Computed values

ordered Ta0.25Nb0.75 (space group Cmcm, no. 63), with the lattice vectors of TaW3
functional: r²SCAN
bulk resistivity at room temperature: 16.6 uOhm cm

GaNi2Y (space group R-3m, no. 166)
functional: r²SCAN
bulk resistivity at room temperature: 13.7 uOhm cm

AuInN2Zr4 (space group P-6m2, no. 187)
functional: GGA-PBEsol
bulk resistivity at room temperature: 52.5 uOhm cm

A15 Nb3Sb
functional: r²SCAN
bulk resistivity at room temperature: 66.2 uOhm cm
expt.: resistivity = 72 μΩ cm (single crystal, 300 K, four-probe ac)

Nb2Ta (space group Cmmm, no. 65)
functional: GGA-PBEsol
bulk resistivity at room temperature: 18.6 uOhm cm

MoSnW6 (space group Pm-3, no. 200), with the lattice vectors of Nb6MoSn
functional: GGA-PBEsol
bulk resistivity at room temperature: 48.8 uOhm cm

GeSi3V2W2 (space group Pm, no. 6)
functional: r²SCAN
bulk resistivity at room temperature: 34.0 uOhm cm

ordered Ba0.5Sr0.25Ca0.25 (space group F-43m, no. 216)
functional: r²SCAN
remark: doubtful
bulk resistivity at room temperature: 67.4 uOhm cm

HfZr2Cu (space group P4/mmm)
functional: r²SCAN
bulk resistivity at room temperature: 40.2 uOhm cm

ordered W0.75Mo0.25C (space group P-6m2, no. 187)
functional: GGA-PBEsol
bulk resistivity at room temperature: 10.4 uOhm cm

HfN4NbTa2 (space group Pmm2, no. 25)
functional: r²SCAN
bulk resistivity at room temperature: 31.6 uOhm cm

Ga2RhV5 (space group P-4m2, no. 115)
functional: r²SCAN
remark: doubtful
bulk resistivity at room temperature: 98.8 uOhm cm

TiAg2In (space group Fm-3m)
functional: GGA-PBEsol
bulk resistivity at room temperature: 27.0 uOhm cm

Ti6AlSb2 (space group P-62m), on the lattice of Ti6SnSb2
functional: GGA-PBEsol
remark: doubtful
bulk resistivity at room temperature: 70.5 uOhm cm

Ca2Mg3Y (space group P4/mmm, no. 123)
functional: r²SCAN
bulk resistivity at room temperature: 20.9 uOhm cm

AuCuZn4 (space group C2/m)
functional: GGA-PBEsol
bulk resistivity at room temperature: 5.9 uOhm cm

TiWB (space group Cmcm)
functional: GGA-PBEsol
bulk resistivity at room temperature: 11.6 uOhm cm

ScZrP (space group P4/nmm), on the lattice of ScTiP
functional: r²SCAN
bulk resistivity at room temperature: 37.1 uOhm cm

GaOY3 (space group Pm-3m, no. 221)
functional: GGA-PBEsol
bulk resistivity at room temperature: 24.5 uOhm cm

SrY2P (space group R-3m), on the lattice of CaY2P
functional: r²SCAN
bulk resistivity at room temperature: 79.4 uOhm cm

SrAg2Y (space group Fm-3m)
functional: GGA-PBEsol
bulk resistivity at room temperature: 18.1 uOhm cm

NbRu4Al3 (space group Pmmm)
functional: r²SCAN
bulk resistivity at room temperature: 12.7 uOhm cm

Sc2Si (space group P4/nmm, no. 129)
functional: r²SCAN
bulk resistivity at room temperature: 58.8 uOhm cm

CMoNZr (space group P31m, no. 157)
functional: GGA-PBEsol
bulk resistivity at room temperature: 131.8 uOhm cm